Computed values

| Crystal | Space group | System | Method | Remark | Calculated band gap [eV] | experimental value |
|---|---|---|---|---|---|---|
| Pd2SnP | Pnma | - | HSE06 | - | 0.00 | - |
| CaMgF4 | - | (001) film, ~8 Å thick, indexed on the ordered crystal's axes, outermost F replaced by Br | HSE06 | - | 5.83 | - |
| WMoGe4 | P4/mmm | (110) surface, 7.0 Å film | PBEsol | - | 0.00 | - |
| VMoO5 | P4/n, #85 | - | r2SCAN | - | 0.17 | optical gap 0.9 eV (direct allowed extrapolation, lower of two edges, photoacoustic spectroscopy) |
| MnCo4Ga5 | P4/mmm, #123 | (110) face, d_slab = 4.0 Å | r2SCAN | - | 0.00 | - |
| Sc2SbS | R3m, #160 | (11-20) face, d_slab = 5.6 Å | HSE06 | - | 0.00 | - |
| Sc2BiO2 | I4/mmm, #139 | - | HSE06 | - | 0.00 | - |
| IrCo5 | P-62m | (10-10) surface, 3.8 Å film | HSE06 | - | 0.00 | - |
| SrRhO6I | P312, #149 | (11-20) face, d_slab = 5.2 Å | HISS+SOC | - | 3.39 | - |
| Ba3Au4 | Immm, #71 | - | HISS | - | 0.00 | - |
| Ag5Al | P-3m1, #164 | (10-10) face, d_slab = 10.0 Å | HSE06 | - | 0.00 | - |
| In3Ge | I4/mmm | - | r2SCAN-L | - | 0.00 | - |
| SnCl2 | C2/m | sheet, 2 layers | HSE12 | - | 3.65 | bulk SnCl2 (Pnma): band gap 3.9 eV (300 K, diffuse reflectance) |
| NbAu6Zn | P4/mmm, #123 | - | optB88-vdW | - | 0.00 | - |
| Ti4SnN2O | P-6m2, #187 | (11-20) face, d_slab = 7.6 Å | HISS | - | 0.00 | - |
| FeCoAu4 | Pm | - | HSE06 | - | 0.00 | - |
| Sb4P3Se | Pm, #6 | - | HSE06 | doubtful: it relaxed to a cell whose proportions differ from the given one's by over 8% | 0.00 | - |
| Zr4GeC2As | P-6m2 | - | HSE06 | - | 0.00 | - |
| CaIrGaAl | C2/m, #12 | (001) face, d_slab = 14.2 Å | r2SCAN | - | 0.00 | - |
| IrNi4 | - | (100) film, t_film ≈ 8 Å, surface ∥ parent {310}_cubic, outermost Ni → Fe | PBEsol+DMFT | - | 0.00 | - |
| Ti4CuZn | P4/mmm, #123 | (110) face, d_slab = 4.1 Å | r2SCAN | - | 0.00 | - |
| Ti3TaC2N2 | R-3m, #166 | (11-20) face, d_slab = 6.1 Å | r2SCAN | - | 0.00 | - |
| Nb5Tl | Cmmm, #65 | - | HSE06 | - | 0.00 | - |
| HoNiGe2 | Cmcm, #63 | - | HSEsol | - | 0.00 | - |